Calculated properties

| compound | space group | system | functional | remark | result | measured |
|---|---|---|---|---|---|---|
| trigonal GaBP2 | P-3m1, #164 | - | GGA-PBEsol | - | formation energy per atom 0.20 eV per atom | - |
| clausthalite (PbSe) | - | - | r²SCAN | - | V/N 29.4 Å³ per atom | volume 28.67 Å³/atom (298 K, diffraction) |
| rhombohedral Sr2BiTaO6 | R-3, #148 | +1% biaxial strain parallel to (0001) | HSE | - | calculated bandgap energy 3.38 eV | - |
| hexagonal ScIn2GaO6 | P-6m2, #187 | - | GW (G₀W₀@PBE) | - | calculated bandgap energy 2.92 eV | - |
| Ge | - | - | GFN1-xTB (tight binding) | - | bulk elastic modulus 69 GPa | bulk modulus 77.2 GPa (diamond, 298 K) |
| tetragonal ordered Mg0.5Cd0.5Te | P-4m2, #115 | uniaxial strain ε = -2.4% along [001] | GGA-PBE | without LO-TO splitting | highest phonon wavenumber at q = 0 (without LO–TO splitting) 244 cm⁻¹ | - |
| cubic ScF3 | - | - | vdW-DF2 | without LO-TO splitting | highest phonon wavenumber at q = 0 (without LO–TO splitting) 461 cm⁻¹ | highest zone-centre phonon 520 cm⁻¹ (powder, infrared absorption band) |
| Ba2HfZrO6 | Fm-3m | +1% biaxial strain in the (001) plane | HSE06@PBE | - | calculated bandgap energy 5.11 eV | - |